First-principles data

According to HSE06, Rb₂PbBr₂I₂ (#139) has a calculated smallest direct gap of 2.750 eV and a hole mass (harmonic mean over directions) of 0.339 m_e.

As measured, Bi2GeTe4 (R-3m) has a band gap of 0.2 eV. According to HSE06, Bi₂GeTe₄ (#119) has a calculated smallest direct gap of 0.206 eV.

According to HSE03, SbF₃ (#194) has a calculated smallest direct gap of 5.304 eV and a median energy of the optical transitions of 7.685 eV.

According to HSE06+D3, CBrN (#160) has a calculated smallest direct gap of 6.975 eV and a hole mass (harmonic mean over directions) of 1.852 m_e.

At the HSE12 level, La₂YBiO₄Te₂ (#38) shows a calculated smallest direct gap of 2.341 eV.

According to TASK, CaZnSiGeN₄ (#82) (+2% (001) biaxial strain) has a calculated smallest direct gap of 3.609 eV.

According to rSCAN, double perovskite Cs₂AgAuCl₆ (#139) ([001] axis strained uniaxially by +0.8%) has a calculated smallest direct gap of 0.707 eV.

At the optB88-vdW level, 4BS (Pb₅SO₈) (+2% biaxial strain parallel to (001), zero out-of-plane strain) shows a calculated smallest direct gap of 2.506 eV.

At the evGW@r2SCAN level, HgPbF6 (R-3) (on the lattice of HgRhF6) shows a calculated smallest direct gap of 4.736 eV.

According to HSE12s, PtS₂ (#186) (in the unit cell of PbS₂) has a calculated smallest direct gap of 1.503 eV and a hole mass (harmonic mean over directions) of 0.986 m_e.

At the HSE06 level, RbIF (#139) shows a calculated smallest direct gap of 2.746 eV and a hole mass (harmonic mean over directions) of 1.221 m_e.

At the HSE06 level, Cs2ThI6 (Fm-3m) shows a calculated smallest direct gap of 3.846 eV.

At the AM05 level, BaSbH (#1) (-3% (010) biaxial strain) shows a calculated smallest direct gap of 0.479 eV.

At the SOGGA level, C₈H₅ClAs₄ (#2) shows a calculated smallest direct gap of 1.507 eV.

At the LDA level, K₂SiAsP (#46) ([001] axis strained uniaxially by -2.4%) shows a calculated smallest direct gap of 1.514 eV.

At the HSE06 level, BaSrTl₂I₆ (#146) ([0001] axis strained uniaxially by +3%) shows a calculated smallest direct gap of 4.235 eV and a median energy of the optical transitions of 6.648 eV.

At the r2SCAN+D3(BJ) level, C₄H₆N₆O₃ (#15) (at a pressure of 3 GPa) shows a calculated smallest direct gap of 2.441 eV.

According to HSE06, PbSbSe₂I (#12) (at a pressure of 1.5 GPa) has a calculated smallest direct gap of 1.568 eV.

At the LDA level, HfPtS₄ (#1) shows a calculated smallest direct gap of 0.880 eV.

At the PBEsol level, In₂Sc₃N₅ (#160) (in the unit cell of In₂Ga₃N₅) shows a calculated smallest direct gap of 1.341 eV.

At the DD-r2SCANH level, CO₂ (#62) shows a calculated smallest direct gap of 12.11 eV.

According to evGW0@r2SCAN, NaBaTiBiO₆ (#216) (+0.5% (001) biaxial strain) has a calculated smallest direct gap of 2.720 eV.

At the r2SCAN+SOC level, PbZrO₃ (#38) ([001] axis strained uniaxially by -1.5%) shows a calculated smallest direct gap of 3.078 eV.

At the r2SCANh level, Ba₂Bi₂O₅ (#14) (+1.5% strain along the [010] axis, no transverse cell relaxation) shows a calculated smallest direct gap of 3.037 eV.